Q: What does r2SCAN+rVV10 give for Ge₂NiCl₆ (space group P3̄)?
A: The effective mass of electrons is 2.64 m_e.

Q: What does r2SCAN give for MnP-type NiSi (+2.25% uniaxial strain along [010])?
A: The dimensionless electron–phonon coupling λ_el-ph is 0.200 and the mean free path of electrons at 300 K is 16.29 nm.

Q: What does PET-OMAD-S (machine-learned potential) give for B2 CoGa (space group Pm3̄m) (-1% uniaxial strain along [001])?
A: The atomic volume is 11.4 Å^3/atom.
In the lab, unstrained CoGa (Pm-3m) shows a volume of 11.98 Å³/atom (diffraction).

Q: What does HSE06 give for Ti₂CuPdAl₂ (space group C2/m)?
A: The ΔE_f is -0.55 eV/atom.